Computed values

Formula	Space group	System	Functional	Remark	Result	experiment
Zr3NbV4Ge4	I4mm	-	PET-MAD-S 1.6 (machine-learned potential)	-	bulk modulus 144 GPa	-
ordered Zn₀.₇₅Cd₀.₂₅S	No. 215	-	DFT-r2SCAN	without LO-TO splitting	highest zone-center phonon 324 cm-1	-
Cs₂KI₃ (cesium potassium iodide)	No. 164	-	DFT-PBEsol	-	lowest optical phonon at the zone centre (negative if imaginary) 33.93 cm⁻¹; mean electronic relative permittivity 2.914; long-wavelength refractive index (mean over directions) 1.707; birefringence (extraordinary less ordinary index) 0.009	-
GaWCN	No. 156	at the lattice parameters of AlWCN	DFT-r2SCAN	-	mean distance to the nearest neighbour 1.968 Å; mean distance from the Ga site to its 4 nearest neighbours 1.948 Å	-
Rb₂CsIrO₆ (rubidium cesium iridium oxide)	No. 225	-	SCAN0	-	onset of strong absorption (10 per μm) 3.109 eV; reflectance at 589 nm 17.97 %; refractive index at 589 nm 2.472; extinction coefficient at 589 nm 0.000; refractive index at 193 nm 1.502; extinction coefficient at 193 nm 0.005	-
NbNiCu₂ intermetallic	No. 59	-	DFT-r2SCAN	-	resistivity at 300 K 31.4 μΩ cm	-
Ti3Si4C7	R3m	-	HLE17	-	calculated band gap 1.19 eV	-
SnHf3CGe3	P3m1	-	WC	-	density of states within about 0.2 eV of the Fermi level 0.204 states/eV per atom	-
marcasite FeS2	Pnnm	at 2 GPa	DFT-PBEsol	-	shear modulus (Hill average) 142.3 GPa; Young's modulus (Hill average) 339.1 GPa; Poisson's ratio (Hill average) 0.191; longitudinal speed of sound in a polycrystal 8.499 km/s; transverse speed of sound in a polycrystal 5.252 km/s	FeS2 (pyrite, Pa-3) at ambient pressure: shear modulus 132.5 GPa, Young's modulus 299.9 GPa, Poisson's ratio 0.137, longitudinal speed of sound 7.9 km/s (mean value for mineral), transverse speed of sound 5.18 km/s (isotropic polycrystalline average)
Ti₂ZnSi (titanium zinc silicide)	No. 123	-	DFT-PBEsol	-	volume 14.4 Å³/atom	-
Na₃LiH₄Se₄	No. 1	-	DFT-PBEsol	-	static dielectric constant 5.5	-
Sc4Fe3RuIn4	Imm2	-	DFT-HSE06	-	largest spin moment on one atom 2.720 μB	-
Sb3Se2	R-3m	-1.2% biaxial strain in the (0001) plane	DFT-PBEsol	without LO-TO splitting	highest zone-center phonon 177 cm-1	-
CuAl2Se3Br	Cm	-	DFT-PBEsol	doubtful	hole mass (harmonic mean over directions) 0.829 m_e	-
InP (indium phosphide)	-	under +3.6% shear between [001] and [110]	Vashishta (force field)	-	lowest optical phonon at the zone centre (negative if imaginary) 315.8 cm⁻¹	-
MgHgSe2	P3m1	on the lattice of MgHgS2	PET-MAD-S 1.6 (machine-learned potential)	without LO-TO splitting	highest zone-center phonon 349 cm-1	-
Ba₂ZrGeO₆	No. 225	-	DFT-PBEsol	-	lowest optical phonon at the zone centre (negative if imaginary) 126.3 cm⁻¹; mean lattice thermal conductivity at 300 K 9.286 W/(m K); mean lattice thermal conductivity at 300 K with a single isotope of each element 9.413 W/(m K)	-
BaSrZnMoO₆	No. 216	-	DFT-PBEsol	-	lowest optical phonon at the zone centre (negative if imaginary) -93.73 cm⁻¹; mean electronic relative permittivity 5.335; long-wavelength refractive index (mean over directions) 2.310; birefringence (extraordinary less ordinary index) 0.000	-
CdZn2In2O6	R3m	+3% biaxial strain in the (11-20) plane, other dimensions held	DFT-PBEsol	doubtful: two programs disagree under PBEsol	energy relative to the unstrained cell 20.79 meV/atom	-
AlGaV₂O₈ (aluminum gallium vanadium oxide)	No. 8	-	HSE12	-	shear modulus (Hill average) 74.54 GPa; Young's modulus (Hill average) 193.0 GPa; highest zone-centre vibration of the computed cell 1036 cm⁻¹; energy of mixing from AlVO4 and GaVO4 in the C2/m structure 5.567 meV/atom; Poisson's ratio (Hill average) 0.295; longitudinal speed of sound in a polycrystal 7.848 km/s	-
ScGa2AlN4	P-4m2	-3% biaxial strain in the (110) plane, other dimensions held	PBE0	-	calculated band gap 4.54 eV	-
C₂H₃AgClN	No. 11	pressure: 6 GPa	HSE06+D3(BJ)	-	volume 10.7 Å³/atom	-
Pb₅SnS₄Se₂	No. 164	-	DFT-HSE06	-	calculated band gap 0.62 eV	-
ScCoFeGe₂ (scandium cobalt iron germanide)	No. 119	-	DFT-r2SCAN	-	density of states within about 0.2 eV of the Fermi level 0.514 states/eV per atom	-
CoPt5	P-62m	-	DFT-r2SCAN	-	magnetic moment 0.73 μB/atom	-
Ti₂CoIr₃ intermetallic	No. 166	-	DFT-HSE06	doubtful: the cells may be in different spin or electronic states, so their differences needn't come from the stated change; without LO-TO splitting	highest zone-center phonon 328 cm-1	-
Ni₂Ga₂Al intermetallic	No. 164	-	DFT-PBEsol	-	formation energy -0.52 eV/atom	-
Al₂Se₃ (aluminum selenide)	No. 44	-	SOGGA	-	volume 24.2 Å³/atom	Al2Se3 (Cc): volume 24.63 Å³/atom (diffraction)
Mg₄HgSeTe₄	No. 44	-	DFT-PBEsol	-	electron effective mass 0.15 m_e	-
AgTeF6	Fm-3m	+0.8% biaxial strain in the (111) plane	DFT-HSE06	without LO-TO splitting	highest zone-center phonon 495 cm-1	-
TiPtS₂Se₂	No. 164	-	r2SCAN+rVV10	-	formation energy -0.91 eV/atom	-
La₂PSe	No. 166	-	vdW-DF3-opt1	-	density of states within about 0.2 eV of the Fermi level 0.398 states/eV per atom; mean Fermi velocity 6.011 10⁵ m/s	-